With revPBE, we obtain for a (110) film of MnGa (about 9 Å thick ({100} on the underlying cubic axes), with Pt for the outermost Ga) a magnetic moment of 1.51 μB/atom.
With r²SCAN, we obtain for the (100) surface of HfTiGeSi3 [C2] (4.3 Å film) a work function of 4.27 eV.
Calculations on Fe6PtNi [P-6m2, no. 187] with revTPSS yield a calculated band gap of 0.00 eV.
Calculations on a substitutional phosphorus impurity at the silicon site (site 1 of 3) in SnSiC2 [P3m1, no. 156] (1 of 9 replaced) with MACE-MPA-0 (machine-learned potential) yield a substitution energy of 1.36 eV.
Calculations on a neutral vacant bromine site in LiBr [I4/mmm, no. 139] (Br-rich chemical potentials, 32 atoms per supercell, biaxial ε_∥ = +2% in (001)) with LDA yield a formation energy of 4.98 eV.
With PET-OMAD-S (machine-learned potential), we obtain for Sc3In3AlGaN8 [Cm] a bulk modulus of 198 GPa.
With r²SCAN, we obtain for a substitutional aluminum impurity at the silicon site (site 2 of 7) in Si7C6Ge [Cm, no. 8] (x_Al = 7.14%) a density of states within about 0.4 eV of the Fermi level of 0.018 states/eV per atom.
Calculations on an ultrathin sheet of alpha-PbO (layer count 2) with LDA yield a calculated smallest direct gap of 2.125 eV. As measured, bulk PbO (P4/nmm) has a smallest direct gap of 2.84 eV (300 K, optical absorption).
With LDA, we obtain for the (010) surface of Pb4SnSe5 [R-3m] (4.3 Å film) an electron affinity of 3.66 eV.
With r²SCAN+D3(BJ), we obtain for WMoS3Se [Cm] a volume of 18.6 Å³/atom.
Calculations on a neutral vacant boron site in BN [Cmc21, no. 36] (N-rich chemical potentials, 32 atoms per supercell, biaxial ε_∥ = -3% in (10-10)) with GGA-PBE (remark: doubtful: it includes the strain energy of another functional's geometry) yield a formation energy of 5.31 eV.
Calculations on a substitutional hafnium impurity at the manganese site in MnB2 [P6/mmm, no. 191] (1 of 8 replaced) with GGA-PBE yield a density of states within about 0.4 eV of the Fermi level of 0.332 states/eV per atom, a spin polarisation near the Fermi level of -5.22 %, a net spin moment of the cell of 2.853 μB and a largest spin moment on one atom of 2.292 μB.
With GGA-PBEsol, we obtain for the (100) surface of MnFeGaBi [Pmn21] (6.2 Å film) a surface energy of 1.15 J/m2.
With MACE-MPA-0 (machine-learned potential), we obtain for LaNi2SnSi [I4mm, no. 107] a volume of 18.8 Å³/atom.
Calculations on FeCoO4 [P2/m, no. 10] with optB88-vdW yield a volume of 9.9 Å³/atom.
Calculations on TaNb2CN2 [P3m1, no. 156] with r²SCAN yield a lattice constant a of 2.983 Å and a lattice constant c of 8.603 Å.